{"compound": "Cu2SnGeO6", "space_group": "Pmm2", "method": "rVV10", "remark": "not the ground state; doubtful: two programs disagree under rVV10", "mean atomic volume [Å³/atom]": 12.6}
{"compound": "TiNbTaC3", "space_group": "Imm2", "method": "HSE", "theoretical energy gap [eV]": 0.00}
{"compound": "I3 Li2 Tl1", "space_group": "P-4m2", "system": "under 4 GPa", "method": "BEEF-vdW", "theoretical energy gap [eV]": 2.72}
{"compound": "Ag1 As2 Ba1 Zn1", "space_group": "I-4m2", "method": "rSCAN", "mean density of states in a window of roughly ±0.2 eV centred on E_F [states/eV per atom]": 0.395}
{"compound": "thortveitite-type YDS", "experimental value": "Y2Si2O7 (phase not stated): refractive index 1.731 (at 589 nm, least principal value)", "method": "HSE06+BSE", "exciton binding energy (lowest direct state) [eV]": 0.802, "n(589 nm) with excitonic effects": 1.764}
{"compound": "La3InS", "space_group": "Pm-3m", "method": "SCAN", "mean atomic volume [Å³/atom]": 33.1}
{"compound": "Cs2TeCl4Br2", "space_group": "I4/mmm", "method": "mBEEF", "hole conductivity effective mass (directional harmonic mean) [m0]": 1.729}
{"compound": "Hf2 Pt1 V3", "space_group": "R-3m", "system": "[0001] axis strained uniaxially by -0.75%", "method": "PET-OMAD-S (machine-learned potential)", "strain energy [meV/atom]": 0.557, "σ (uniaxial, tension positive) [GPa]": -1.489}
{"compound": "Co1 Fe1 Si2 Sr1", "space_group": "I-4m2", "method": "HSE", "theoretical energy gap [eV]": 0.00}
{"compound": "ordered Hg0.2Zn0.8S0.2Te0.8", "space_group": "R3m", "system": "[1-100] axis strained uniaxially by -0.5%", "method": "r²SCAN50+SOC", "theoretical direct band gap [eV]": 2.658, "strain energy [meV/atom]": 0.136, "σ (uniaxial, tension positive) [GPa]": -0.321}
{"compound": "sodium hexafluorohafnate(IV)", "space_group": "P-62m", "method": "HSE03", "theoretical direct band gap [eV]": 9.605}
{"compound": "Ca1 O6 Si1 Te1", "space_group": "P-6c2", "method": "MACE-MPA-0 (machine-learned potential)", "Voigt–Reuss–Hill shear modulus [GPa]": 51.76, "VRH Young's modulus [GPa]": 135.0, "C11 [GPa]": 265.4, "C12 [GPa]": 111.8, "C13 [GPa]": 43.38, "C33 [GPa]": 160.7}
{"compound": "Al2 Co3 Zn1", "space_group": "P4/mmm", "method": "HSE", "bulk modulus [GPa]": 191}
{"compound": "Ga1 In1 Pd1 Ru1", "space_group": "Pmmm", "method": "r²SCAN", "mean density of states in a window of roughly ±0.2 eV centred on E_F [states/eV per atom]": 0.364, "Fermi-surface average of v_F [10⁵ m/s]": 5.589, "ħω_p (directional average) [eV]": 4.910, "bulk resistivity × MFP, directional mean [10⁻¹⁶ Ω m²]": 14.42}
{"compound": "Se4 Tl3 V1", "space_group": "I-43m", "method": "PBEsol+DMFT", "largest lasting magnetic moment of any d shell in the paramagnetic regime [Bohr magnetons]": 0.063, "max. instantaneous d moment [Bohr magnetons]": 1.770}
{"compound": "Al1 As1 Ga1 N1", "space_group": "P2221", "system": "biaxially strained by +2% in the (010) plane, cell otherwise fixed", "method": "AM05", "theoretical energy gap [eV]": 0.00}
{"compound": "Ag2 La3 Li1 O6", "space_group": "C2/m", "method": "r²SCAN+D4", "mean atomic volume [Å³/atom]": 18.9}
{"compound": "Mn3SnN antiperovskite", "experimental value": "ordered moment 2.5 μB (powder, for Mn, 250 K, neutron diffraction)", "method": "WC", "mean density of states in a window of roughly ±0.4 eV centred on E_F [states/eV per atom]": 1.029, "spin polarisation in the vicinity of the Fermi level [%]": -45.50, "largest on-site spin moment [Bohr magnetons]": 3.153}
{"compound": "C1 Mn3 Zn1", "space_group": "Pm-3m", "experimental value": "a = 3.924 Å (cubic, 298 K)", "method": "r²SCAN", "cell length a [Å]": 3.967, "D_calc [g/cc]": 6.444, "mean nearest-neighbor separation [Å]": 2.148, "shortest C–X distance (X in the first shell) [Å]": 1.983, "d_max from C to its first coordination shell [Å]": 1.983}
{"compound": "ordered Hf0.5Ti0.5N", "space_group": "R-3m", "method": "GGA-PBEsol", "remark": "doubtful: it relaxed to a cell whose proportions differ from the given one's by over 8%", "mean density of states in a window of roughly ±0.4 eV centred on E_F [states/eV per atom]": 0.379}
{"compound": "Mo1 Zn4 Zr1", "space_group": "F-43m", "method": "SevenNet-0 (machine-learned potential)", "polycrystalline longitudinal elastic wave velocity v_l [km s⁻¹]": 4.699, "S-wave velocity of the polycrystalline material [km s⁻¹]": 2.158, "Debye temperature Θ_D from the average sound velocity [K]": 292.0}
{"compound": "ordered Na2Al0.5In0.5I3", "space_group": "C2/m", "method": "AM05", "remark": "doubtful", "average electron effective mass [m0]": 0.34}
{"compound": "C2 Ge1 In1 Mo4", "space_group": "P-6m2", "method": "GGA-PBEsol", "E_form [eV/atom]": -0.13}
{"compound": "ordered ZnS0.75Te0.25", "space_group": "R3m", "method": "PET-OMAD-S (machine-learned potential)", "mean atomic volume [Å³/atom]": 21.2}